Calculated properties

crystal  space group  case  measured  functional  remark  result
NaAuC2N2  R-3  at 5 GPa  -  DFT-HSE06  -  calculated bandgap energy 1.27 eV
SnSiO4  Pmmm  at 10 GPa  -  DFT-r2SCAN  -  maximum first-shell Si–neighbour separation r_max 1.956 angstrom; volume change -3.686 %
RbLiMn3O6 (rubidium lithium manganese oxide)  C2  -  -  r2SCAN+rVV10  doubtful: it includes the strain energy of another functional's geometry  heat of formation -2.00 eV/atom
YTaP2Cl2  P-6m2  -  -  DFT (LDA)  doubtful  average DOS within approximately ±0.2 eV of the Fermi level 0.671 states/eV per atom
4H-elemental silicon  P63/mmc  -  Si (Fd-3m): volume = 20.02 Å³/atom (298 K, diffraction)  DFT-PBEsol  -  cell volume per atom 20.1 Å³/atom
NaBaF3 (sodium barium fluoride)  Pm-3m  -  -  DFT-PBEsol  -  B0 62 GPa
Fe-Ni compound Fe2Ni5  C2/m  -  -  SevenNet-l3i5 (machine-learned potential)  -  G_Hill 67.81 GPa; E_Hill 177.6 GPa; VRH Poisson's ratio 0.309; longitudinal wave speed cL in a polycrystal 5.298 km/s; transverse elastic wave velocity in the polycrystal 2.784 km/s; Debye temperature derived from elastic moduli 416.9 K
cesium magnesium triiodide  P63/mmc  -  -  DFT-PBE  -  theoretical density 4.088 g/cc; mean NN distance 3.196 angstrom; length of lattice vector a 8.413 angstrom; lattice parameter c 7.130 angstrom; ⟨d⟩ from the Mg site to its 6 NNs 2.943 angstrom
zincblende Si0.5Ge0.5  -  -  -  DFT-PBEsol  -  length of lattice vector a 5.539 angstrom; theoretical density 3.937 g/cc; mean NN distance 2.398 angstrom; shortest bond length from Ge to its first coordination sphere 2.398 angstrom; maximum first-shell Ge–neighbour separation r_max 2.398 angstrom
Mg-Al-Tl compound Mg10Al3Tl  Cm  -  -  DFT-PBEsol  -  calculated bandgap energy 0.00 eV
HfSi2  Immm  -  -  WC  -  average DOS within approximately ±0.2 eV of the Fermi level 0.564 states/eV per atom; mean magnitude of the group velocity on the Fermi surface 5.763 10⁵ m/s
CdInAlO4 (cadmium indium aluminum oxide)  R3m  -  -  revPBE+D3  -  calculated smallest valence-to-conduction band gap at the same k-point 1.214 eV
TiZr2NbSi4 (titanium zirconium niobium silicide)  Pmm2  -  -  DFT-PBE  -  average DOS within approximately ±0.2 eV of the Fermi level 0.573 states/eV per atom
Ta4SnSe10  R3m  -1.2% biaxial strain in the (0001) plane  -  PBE+D3(BJ)  -  strain energy per atom 3.439 meV/atom; average in-plane normal stress (+ tensile, − compressive) -2.029 GPa
ordered In0.25Ga0.75N  Pm  uniaxial strain ε = -2% along [010]  In0.25Ga0.75N (alloy, wurtzite, P63mc): band gap = 2.71 eV (film, spectroscopic ellipsometry)  SCAN  -  calculated bandgap energy 1.20 eV
MoSi2-type Hf2Cu  I4/mmm  +1.6% (001) biaxial strain  unstrained Hf2Cu (I4/mmm): a = 3.17, c = 11.133 Å (X-ray powder diffraction)  DFT-r2SCAN  -  length of lattice vector a 3.211 angstrom; lattice parameter c 10.95 angstrom; theoretical density 12.38 g/cc; mean NN distance 2.840 angstrom; shortest bond length from Cu to its first coordination sphere 2.840 angstrom; maximum first-shell Cu–neighbour separation r_max 3.211 angstrom
Ti6TaVC4 (titanium tantalum vanadium carbide)  Cm  -  -  DFT-PBE  -  shortest bond length from Ti to its first coordination sphere 2.086 angstrom; maximum first-shell Ti–neighbour separation r_max 2.130 angstrom
zircon-type bismuth vanadium tetraoxide  -  uniaxial strain ε = +2.4% along [110]  unstrained BiVO4 (I41/amd): volume = 14.63 Å³/atom (diffraction)  SevenNet-0 (machine-learned potential)  -  cell volume per atom 14.9 Å³/atom
Mn7SbO12  Cm  -  -  DFT-r2SCAN  -  magnetic moment per atom 1.40 μ_B/atom
bismuth oxyselenide  R-3m  -  Bi2O2Se (I4/mmm): formation enthalpy = -437.7 kJ/mol, or -0.9072 eV/atom (298 K, temperature dependence of measured decomposition pressure)  PBE+D3  -  heat of formation -0.73 eV/atom
AlMoCo4  F-43m  -  -  EAM (force field)  -  lowest ω_opt(Γ) (< 0 if imaginary) 24.89 cm^-1
Ru2CoNiSi8 (ruthenium cobalt nickel silicide)  R3m  -  -  PET-OMat-S (machine-learned potential)  -  G_Hill 38.54 GPa; E_Hill 106.8 GPa; second-order elastic constant C11 195.6 GPa; second-order elastic constant C12 129.1 GPa; second-order elastic constant C13 129.9 GPa; second-order elastic constant C33 245.9 GPa
BST 50/50  P4/mmm  -  -  DFT-r2SCAN  -  electron band mass 0.62 m_e
Ag-Cu-Ni-In compound Ag4CuNiIn2  Pmm2  -  -  DFT-PBE  -  length of lattice vector a 4.681 angstrom; b lattice parameter 5.676 angstrom; lattice parameter c 5.173 angstrom; theoretical density 9.464 g/cc; mean NN distance 2.816 angstrom
SbVS4  P63/mmc  -  -  optB86b-vdW  -  average DOS within approximately ±0.4 eV of the Fermi level 0.607 states/eV per atom; spin polarisation near the Fermi level 37.80 %; largest atomic spin magnetic moment 0.986 μ_B
rocksalt yttrium monobismuthide  Fm-3m  -  -  MACE-MPA-0 (machine-learned potential)  -  G_Hill 30.46 GPa; E_Hill 76.38 GPa; second-order elastic constant C11 121.0 GPa; second-order elastic constant C12 17.02 GPa; second-order elastic constant C44 20.98 GPa; VRH Poisson's ratio 0.254
CdCuAl4O8 (cadmium copper aluminum oxide)  F-43m  +2% (001) biaxial strain  -  DFT-PBE  -  cell volume per atom 10.4 Å³/atom
ZrSi3O8  Fmm2  uniaxial strain ε = -3% along [001]  -  RPBE  -  calculated bandgap energy 4.95 eV
scandium orthoaluminate  Cm  +2% biaxial (100) strain at constant perpendicular cell length  -  DFT-PBE  doubtful  strain energy per atom 8.438 meV/atom
Ga2PBi  R3m  -  -  DFT-r2SCAN  -  calculated bandgap energy 0.00 eV
scandium sesquitelluride  C2/c  +1% (001) biaxial strain  -  DFT-PBEsol  -  lowest ω_opt(Γ) (< 0 if imaginary) 66.15 cm^-1
InGaMgO4 (indium gallium magnesium oxide)  R3m  uniaxial strain ε = +0.5% along [0001]  -  DFT-PBEsol  -  mean ε_trans -0.148 %